Calculated properties

* AgCu₂In (F4̄3m, #216): PBEsol formation energy from the elements 0.07 eV/atom
* Sr2ScTaO6 (C2/m): SCAN (remark: doubtful: it includes the strain energy of another functional's geometry) formation energy from the elements -3.55 eV/atom
* In₃B₅N₈ (P3m1, #156): LDA (remark: doubtful: it includes the strain energy of another functional's geometry) formation energy from the elements -0.08 eV/atom
* BaPbTi₂O₆ (Amm2, #38): PBE (remark: doubtful: it includes the strain energy of another functional's geometry) formation energy from the elements -2.66 eV/atom
* Pb₃In₅ (C222, #21): PET-MAD-S 1.6 (machine-learned potential) formation energy from the elements 0.02 eV/atom
* Ba2In2O5 (Ima2): PBE formation energy from the elements -2.04 eV/atom
* LuPt₂Si₂ (I4/mmm, #139): MACE-MPA-0 (machine-learned potential) formation energy from the elements -0.99 eV/atom
* Sb₄SSeTe₄ (C2/m, #12): r2SCAN (remark: doubtful: it includes the strain energy of another functional's geometry) formation energy from the elements -0.17 eV/atom
* silicon(IV) selenide (P3₁21, #152): PBEsol formation energy from the elements -0.30 eV/atom; vs measured: SiSe2 (Ibam): formation enthalpy -180 kJ/mol (298 K, thermochemical tables)
* Sr₂HfTiO₆ (I4/m, #87): PBEsol formation energy from the elements -3.39 eV/atom
* Sn2SbAsTe5 (P3m1): LAK (remark: doubtful: it includes the strain energy of another functional's geometry) formation energy from the elements -0.01 eV/atom
* TaPt3Se8 (P2/m): PBE+D3(BJ) formation energy from the elements -0.40 eV/atom